First-principles data

Compound, Space group, System, experimental value, Method, Remark, Formation energy [eV/atom]
Cd3HgSb4S8Cl4, Pm, -, -, PET-OMat-S+D3(BJ) (machine-learned potential), -, -0.69
rammelsbergite (NiAs₂), #58, -, -, PBE, doubtful: it includes the strain energy of another functional's geometry, -0.22
AuInSn₂, #187, -, -, LDA, doubtful: it includes the strain energy of another functional's geometry, -0.07
Ag₂Cd, #71, -, -, vdW-DF-cx, doubtful: it includes the strain energy of another functional's geometry, -0.04
Pb₂SeSO₆, #6, -, -, LDA, -, -1.45
NbSSe, #160, "two-dimensional (2D) nanosheet, 1 layer", -, rev-vdW-DF2, -, -0.96
Ti₃Pt₃GeSi₂, #189, -, -, PET-OMat-S (machine-learned potential), -, -0.87
ordered Ga₀.₇₅Al₀.₂₅As, #8, -, -, LDA, -, -0.34
ordered Cd₀.₂Mg₀.₂Zn₀.₆O, #8, -, -, PBE, -, -1.55
KLaC₂O₆, #31, -, -, SevenNet-0 (machine-learned potential), -, -2.22
Ti₅TaAl₂C₄, #156, -, -, SevenNet-0 (machine-learned potential), -, -0.83
CsRbAs2O4, Pmc21, -, -, SCAN, doubtful: it includes the strain energy of another functional's geometry, -1.69
HfSnS₂Se₂, #10, "two-dimensional (2D) nanosheet, 1 layer", -, PBE+D3(BJ), -, -0.82
Cs₄SnPbCl₁₂, #123, -, -, PBEsol, -, -1.52
LuS, #194, -, "LuS (Fm-3m): formation enthalpy = -416.6 kJ/mol (powder, 298 K, Knudsen effusion mass spectrometry with Gibbs-Duhem integration)", r2SCAN, -, -2.01
ordered W₀.₅Mo₀.₅N, #107, -, -, PBE, -, -0.11